Computed values

| crystal | symmetry | system | functional | remark | result | lab value |
|---|---|---|---|---|---|---|
| Sr4HgPb2 | R-3m | - | DFT (PBEsol) | doubtful: the gap is so narrow that the bands may be crossed or inverted | calculated min. direct gap 0.282 eV | - |
| AlBSb2 | R3m | - | HSE06 hybrid DFT | doubtful | calculated min. direct gap 0.413 eV | - |
| TeOBr4 | I4/m | using the WOBr4 cell parameters | r2SCAN meta-GGA | - | calculated min. direct gap 0.457 eV | - |
| Cu2ZnCdGa2S6 | P1 | -2.4% biaxial strain in the (001) plane | DFT-LDA | - | calculated min. direct gap 0.575 eV | - |
| As4N6O | Pnnm | - | B1WC | - | calculated min. direct gap 3.997 eV | - |
| Cd4SeTeS2 | Amm2 | -0.8% (100) biaxial strain | HSE06@PBE | - | calculated min. direct gap 1.141 eV | - |
| C14H24Si2 | C2/m | pressure: 1 GPa | HSE06+D3 | - | calculated min. direct gap 5.683 eV; mh* (harmonic average over directions) 2.486 m₀ | - |
| Li3PO4 (lithium phosphate) | Pnma | +3% (010) biaxial strain | HSE06 hybrid DFT | - | calculated min. direct gap 7.588 eV | unstrained Li3PO4 (Pnma): optical gap = 8.16 eV (single crystal, 293 K, optical absorption edge at K = 100 cm-1) |
| α-BaCu2Se2 | - | +2.4% (001) biaxial strain, out-of-plane dimension fixed | M06-HF | - | calculated min. direct gap 6.969 eV | BaCu2Se2 (Pnma): optical gap = 1.8 eV (roughly, at room temperature, by optical transmission and diffuse reflectance, on a polycrystal) |
| Sn2TeSe6 | P-31m | - | M08-HX | - | calculated min. direct gap 3.608 eV | - |
| TiPtS4 | P-3m1 | using the SnPtS4 cell parameters | HSE06+D3 | - | calculated min. direct gap 1.087 eV | - |
| C12H12N2Te2 | P-1 | - | B3PW91 | - | calculated min. direct gap 2.683 eV | - |
| CaZrSeO6 | P312 | on the lattice of CaZrTeO6 | DD-r2SCANH | - | calculated min. direct gap 4.575 eV | - |
| Ba4Zr3S10 | I4/mmm | - | PBE0 | - | calculated min. direct gap 2.227 eV | - |
| ordered Sn0.25Si0.25Ge0.5 | Pmm2 | - | HSE06 hybrid DFT | - | calculated min. direct gap 0.452 eV | - |
| SrCaMg4O6 | C2/m | +0.5% (001) biaxial strain | DD-RSH-CAM | - | calculated min. direct gap 6.518 eV | - |
| TlVF6 | R-3 | on the lattice of TlCrF6 | HISS | - | calculated min. direct gap 3.442 eV | - |
| YScInN3 | Imm2 | - | HSE06 hybrid DFT | - | calculated min. direct gap 2.718 eV | - |
| Na2MgH4 | I4/mmm | - | HSE06 hybrid DFT | - | calculated min. direct gap 5.037 eV; VRH shear modulus G 24.50 GPa; VRH-averaged elastic modulus E 58.52 GPa; elastic stiffness coefficient c12 12.94 GPa; elastic stiffness coefficient c13 19.27 GPa; elastic stiffness coefficient c33 60.09 GPa | - |
| PNO2F6 | C2/m | - | rev-vdW-DF2 | - | calculated min. direct gap 3.273 eV | - |
| KBrCl6 | C2/m | sheared by +1.5% between the [100] and [010] axes | optB86b-vdW | - | calculated min. direct gap 1.973 eV | - |
| BeCd3S2Se2 | R3m | using the BeZn3S2Se2 cell parameters | evGW@r2SCAN | - | calculated min. direct gap 2.873 eV | - |
| C5H5ClIN | P21/m | - | r2SCANh | - | calculated min. direct gap 3.042 eV | - |
| CuNbO3 | C2/m | - | B3LYP | - | calculated min. direct gap 2.652 eV | smallest direct gap = 2.09 eV (powder, diffuse reflectance) |
| HgF | I4/mmm | at 1 GPa | DFT-LDA | - | calculated min. direct gap 2.490 eV | - |
| Zn6STe5 | P3m1 | -3% biaxial strain in the (10-10) plane | DFT (PBEsol) | - | calculated min. direct gap 0.410 eV | - |
| SrCO3 | R32 | - | RS-DDH | - | calculated min. direct gap 8.440 eV | - |
| NaLaTi2O6 (sodium lanthanum titanate) | P4/mmm | +2% (100) biaxial strain | HSE03 | - | calculated min. direct gap 3.304 eV | - |
| CdHg3STe3 | Pmm2 | - | HSE12s | - | calculated min. direct gap 0.321 eV | - |
| K3SiF7 | P4/mbm | - | DFT (PBEsol) | - | calculated min. direct gap 6.133 eV | - |
| C14H12N2S4 | P-1 | pressure: 8 GPa | DFT-LDA | - | calculated min. direct gap 0.410 eV | - |
| NaBa4Ta3O12 | Im-3m | sheared by +3% between the [110] and [001] axes | HSEsol+SOC | - | calculated min. direct gap 4.399 eV | - |